First-principles data

Formula	Symmetry	System	Theory	Average volume per atom [Å^3/atom]	experiment
half-Heusler MgAuSn	-	-	MS0	21.8	volume = 21.95 Å³/atom (diffraction)
LaPdZn2	R3m	-	optB88-vdW	21.3	-
As1 Ga5 N1 P3	R3m, rhombohedral	-	DFT (PBEsol)	18.8	-
Al1 Ga1 La1 Zn2	Imm2, orthorhombic	-	DFT (r2SCAN)	19.6	-
Br3 Cl1 Sb4 Se4	Cm, monoclinic	-	PET-MAD-S 1.6+D3(BJ) (machine-learned potential)	29.1	-
Ca1 La1 Se2	P4/mmm, tetragonal	-	DFT (LDA)	25.8	-
Hf1 Nb2 O7	Pa-3, cubic	-	PET-MAD-S 1.6+D3(BJ) (machine-learned potential)	19.0	-
Hg1 Mg2 Te5 Zn2	R3m, rhombohedral	pressure: 0.5 GPa	DFT (PBEsol)	31.0	-
VPd2	Immm	-2.4% uniaxial strain along [001]	mBEEF	13.8	unstrained VPd2 (Immm): volume = 14.18 Å³/atom (diffraction)
L12 Cu3Al	-	-	HSEsol+SOC	12.1	-
RbO2Cl	Cmcm	-0.5% biaxial strain in the (001) plane	r²SCAN+D4	19.5	-
Au1 Cu1 Mg1 Sc1	F-43m, cubic	-	hybrid DFT (HSE06)	17.5	-